Simulation summary

| Formula | Space group | Case | Theory | Remark | Volume [Å³ per atom] | observed |
|---|---|---|---|---|---|---|
| C1 Ge3 | P3m1, #156 | - | GGA-PBEsol | - | 17 | - |
| As1 Bi1 Cd5 P2 Zn1 | Amm2, #38 | biaxially strained by -1.5% in the (001) plane | MACE-MPA-0 (machine-learned potential) | - | 27 | - |
| Ru2B3 | P63/mmc | +1% biaxial strain in the (0001) plane | LDA | - | 9 | unstrained Ru2B3 (P63/mmc): volume = 9.36 Å³/atom (diffraction) |
| Ga1 In1 N4 Sc2 | I4/mmm, #139 | biaxially strained by +3% in the (001) plane | GGA-PBE | - | 12 | - |
| MgMn6Sn6 | P6/mmm | +1% biaxial strain in the (0001) plane | GGA-PBEsol | - | 17 | - |
| Mo1 O5 W1 | Amm2, #38 | - | GGA-PBEsol | - | 13 | - |
| YAgSTe | Pmm2 | - | LDA | - | 24 | - |
| Cu1 S2 Sc1 | P3m1, #156 | ε_[0001] = -2.4%, uniaxial | MACE-MPA-0 (machine-learned potential) | - | 18 | unstrained Cu1 S2 Sc1 (P3m1): volume = 18.40 Å³/atom (diffraction) |
| TlSbTi2O6 | Amm2 | - | MACE-MPA-0 (machine-learned potential) | - | 13 | - |
| Pb2 Se6 Sn1 Zr1 | Cm, #8 | - | GGA-PBEsol | - | 31 | - |
| Sn2FeNbO6 | P4/mmm | - | GGA-PBE | doubtful | 13 | - |
| Ca1 H4 Mg1 O4 | C2/m, #12 | - | r2SCAN+D3(BJ) | - | 9 | - |